Calculated properties

## MnGaSe3 (#62)
r2SCAN results
F_vib including zero-point energy at 50 K: 27 meV/atom
F_vib including zero-point energy at 100 K: 21 meV/atom
F_vib including zero-point energy at 200 K: -2 meV/atom
F_vib including zero-point energy at 298 K: -35 meV/atom
F_vib including zero-point energy at 600 K: -183 meV/atom
F_vib including zero-point energy at 1000 K: -438 meV/atom

## MnP-type ZrTe (#62)
r2SCAN results
electron–phonon coupling constant λ: 0.28
proportion of the total e-ph coupling strength λ carried by the three lowest-lying branches: 27 %
Tc: 0.00 K
superconducting critical temperature Tc (anisotropic calculation): 0.00 K
electronic heat capacity coefficient renormalised by electron-phonon coupling: 2.4 mJ/(K² mol of formula units)
electronic density of states N(EF) for both spin directions: 0.39 per eV per atom

## ZnBeSe2 (#26)
HSE06 results
electronic contribution to the dielectric constant: 5.79
RI: 2.41
birefringence δ: 0.037
reflectance in the transparent region below the gap: 0.170
αe: 11.7 Å³ per formula unit

## W2C (#60), at 300 K
r2SCAN results
size of cubic forces relative to harmonic forces in per cent for classical thermal motion: 13
Γ_4ph as a percentage of Γ_total for heat-carrying phonons: 7
Wigner coherence term as a percentage of total κL: 0.00

## BiF5 (#87)
r²SCAN+rVV10 results
1D u_rms(Bi) at 298 K: 0.108 Å
1D u_rms(F) at 298 K: 0.152 Å

## In2AlCrO6 (#146), at 600 K
r²SCAN+U results
wavenumber below which modes carry 50% of the heat in a polycrystal with 100 nm grains: 86 cm^-1
wavenumber below which modes carry 90% of the heat in a polycrystal with 100 nm grains: 247 cm^-1

## NaNbS2 (P63/mmc), at 300 K
r2SCAN results
frequency at which the normalised accumulated lattice thermal conductivity reaches 50%: 102 cm^-1
frequency at which the normalised accumulated lattice thermal conductivity reaches 90%: 168 cm^-1

## Ba4SrS5 (#71)
r²SCAN+rVV10 results
volume per atom: 31.6 Å³ per atom

## NiFeO(PO4) (#62)
r²SCAN+U results
1D u_rms(Ni) at 0 K: 0.040 Å
1D u_rms(Fe) at 0 K: 0.039 Å
1D u_rms(P) at 0 K: 0.038 Å
1D u_rms(O) at 0 K: 0.056 Å

## K3Lu(PO4)2 (#11), at 300 K
r2SCAN results
median heat-carrier speed in the most thermally conductive direction: 2.1 km/s
τ_median of heat carriers along the axis of largest κ: 3.4 ps

## Sm2O2Te (#139)
r2SCAN results
volume per atom: 20.4 Å³ per atom
observed: volume 20.23 Å³/atom (diffraction)

## Hg2InCl (#63)
r²SCAN+rVV10 results
remark: has imaginary modes; without LO-TO splitting
maximum zone-center phonon frequency (no LO-TO splitting): 139 cm^-1